HSE06+D3 predicts that a nanosheet of Sr<sub>2</sub>TeBr<sub>2</sub> (space group R-3m) (3-layer slab) (remark: doubtful: the cell may not be fully relaxed) has a theoretical bandgap energy of 3.72 eV.
r²SCAN+rVV10 gives a (110)-oriented surface of Pd<sub>4</sub>NiAl<sub>5</sub> intermetallic (space group P4/mmm) (film thickness 6.3 Å) a γ<sub>surf</sub> of 1.64 J m-2.
DFT-HSE06 gives BiGaTeO6 (space group P312) an electron band mass of 0.46 mₑ.
DFT-HSE06 predicts that Tl2NiBr4 (space group P4/mmm) has an electron band mass of 0.90 mₑ.
DFT-PBEsol predicts that a (11-20)-oriented slab of Co<sub>2</sub>Ni<sub>7</sub> intermetallic (approx. thickness: 8 Å, orientation: {211} (parent cubic basis), substitution: Al for outermost Ni) has a mean nearest-neighbour (NN) spacing of 2.393 angstrom, a thickness between the outermost atoms of 7.709 angstrom and a nearest-neighbour separation between a substitutional atom and the host film of 2.410 angstrom.
GW (G0W0@r²SCAN) predicts that the (010) surface of Ga2AlPAs2 (space group Imm2) (11.9 Å film) has a theoretical bandgap energy of 1.85 eV.
DFT-HSE06 predicts that Ba<sub>3</sub>SiO (space group Imma) has a theoretical largest spacing between adjacent energy levels near the Fermi level of 0.379 eV and a theoretical energy gap between occupied and unoccupied states of 0.379 eV. In experiments on Ba3SiO (orthorhombic inverse perovskite, Pnma), the band gap is 0.62 eV (ceramic, 300 K, diffuse reflectance).
DFT-PBEsol gives a (100)-oriented surface of MgAg<sub>2</sub>Cu intermetallic (space group I4/mmm) (film thickness 4.0 Å) a γ<sub>surf</sub> of 1.12 J m-2.
vdW-DF2 gives F substituting for O in MoO2 (space group Fm-3m) (1 in 32) (remark: doubtful: it includes the strain energy of another functional's geometry) an energy of substitution of 0.23 eV.
DFT-r2SCAN gives the Al<sub>Si</sub> defect in titanium nickel silicide TiNi<sub>2</sub>Si<sub>2</sub> (space group I4/mmm) (doped with 10% aluminum) a mean density of states in a window of roughly ±0.4 eV centred on E<sub>F</sub> of 0.674 states/eV per atom.
DFT-HSE06 gives a nanosheet of ordered LaSe<sub>0.5</sub>S<sub>0.5</sub>Te<sub>2</sub> (remark: doubtful) a work function of 4.96 eV.
DFT (LDA) gives H substituting for O in NbO (space group Pm-3m) (1 in 12) a mean density of states in a window of roughly ±0.4 eV centred on E<sub>F</sub> of 0.396 states/eV per atom.
DFT-r2SCAN gives the Ce<sub>Sn</sub> defect (4-fold site) in ordered SnGe<sub>0.5</sub>Si<sub>1.5</sub>N<sub>4</sub> (space group R3m) (1-in-4 replacement) a cell length a of 5.832 angstrom, a cell length c of 14.86 angstrom, an avg. dopant–NN distance (4 neighbors) of 2.140 angstrom and a volume change per atom of 2.868 %.
SevenNet-0+D3(BJ) (machine-learned potential) predicts that Ca2HFBrCl (space group I212121) (remark: doubtful: it relaxed to a cell whose proportions differ from the given one's by over 8%) has a VRH shear modulus G of 21.35 GPa, a Young's modulus (Voigt–Reuss–Hill average) of 55.28 GPa, a highest Γ-point phonon frequency of the simulation cell of 1057 cm⁻¹, a mixing energy relative to Ca<sub>2</sub>HFBr<sub>2</sub> and Ca<sub>2</sub>HFCl<sub>2</sub> in the P-4m2 structure of 10.97 meV atom⁻¹ and a Poisson's ratio from the Hill-averaged bulk and shear moduli of 0.294.
vdW-DF3-opt1 gives a (110)-oriented surface of V<sub>2</sub>MoAu intermetallic (space group P4/mmm) (film thickness 4.4 Å) (remark: doubtful: it includes the strain energy of another functional's geometry) a γ<sub>surf</sub> of 2.18 J m-2.
HSE06+D3(BJ) predicts that a neutral S vacancy (site 1 of 2) in Pt3TeS2Se3 (space group P3m1) (36-atom cell) has a mean density of states in a window of roughly ±0.4 eV centred on E<sub>F</sub> of 0.206 states/eV per atom.